[r2SCAN+U] monoclinic CaV2O4 (P2_1/c): maximum local magnetic moment = 1.50 μ_B, saturation magnetisation μ_0M_s = 0.00 T, energy advantage of parallel spin alignment over the best alternative arrangement = -27 meV per magnetic atom; vs measured: ordered moment = 1.01 μB (monoclinic distorted CaFe2O4-type, single crystal, for V, 6 K, single-crystal neutron diffraction)
[r2SCAN+rVV10] orthorhombic ZnAl4TcS8 (Pmn2_1): maximum local magnetic moment = 0.70 μ_B, saturation magnetisation μ_0M_s = 0.00 T, energy advantage of parallel spin alignment over the best alternative arrangement = -83 meV per magnetic atom